Computed values

tantalum molybdenum selenide (TaMoSe4) in P-6m2 | r²SCAN+rVV10 | logarithmic volume derivative of the magnetic moment 1.49 | B 38.5 GPa
Mn4Al3 in C2/m | r2SCAN meta-GGA | logarithmic volume derivative of the magnetic moment 1.02 | B 72.9 GPa
La4Au in I4/mmm | r2SCAN meta-GGA | logarithmic volume derivative of the magnetic moment 0.96 | B 36.8 GPa
yttrium scandium arsenide (YSc2As) in Cmcm | r2SCAN meta-GGA | logarithmic volume derivative of the magnetic moment 1.21 | B 71.9 GPa
CuGaCr4Te8 in F-43m | r²SCAN+rVV10 | logarithmic volume derivative of the magnetic moment 0.64 | B 61.0 GPa
rhodium ruthenium niobium oxide (RhRuNbO6) in P-31c | r2SCAN meta-GGA | logarithmic volume derivative of the magnetic moment 0.27 | B 249 GPa
Ti6PdSn2 intermetallic in P-62m | r2SCAN meta-GGA | logarithmic volume derivative of the magnetic moment 4.09 | B 114 GPa
ScHf2Zn9 intermetallic in R-3m | r2SCAN meta-GGA | logarithmic volume derivative of the magnetic moment 0.19 | B 110 GPa
strontium gadolinium aluminum oxide (SrGd2Al2O7) in I4/mmm | r2SCAN meta-GGA | logarithmic volume derivative of the magnetic moment 0.02 | B 188 GPa [measured: bulk modulus = 174.5 GPa (polycrystal, sound velocity)]
chromium vanadium telluride (Cr3VTe8) in P-1 | r²SCAN+rVV10 | logarithmic volume derivative of the magnetic moment 0.45 | B 32.4 GPa
Zr4Ir7Ga6 intermetallic in Im-3m | r2SCAN meta-GGA | logarithmic volume derivative of the magnetic moment 6.94 | B 204 GPa
VCrCoIr intermetallic in Pmmm | r2SCAN meta-GGA | logarithmic volume derivative of the magnetic moment 1.68 | B 200 GPa
VMoPt4 in Pmmm | r2SCAN meta-GGA | logarithmic volume derivative of the magnetic moment 3.62 | B 268 GPa
strontium molybdenum manganese phosphide (SrMoMnP2) in I-4m2 | r2SCAN meta-GGA | logarithmic volume derivative of the magnetic moment 0.54 | B 75.3 GPa
HfNbZn4 intermetallic in F-43m | r2SCAN meta-GGA | logarithmic volume derivative of the magnetic moment 1.23 | B 135 GPa
NaYbP2S6 in P-1 | r2SCAN meta-GGA | logarithmic volume derivative of the magnetic moment 0.14 | B 26.0 GPa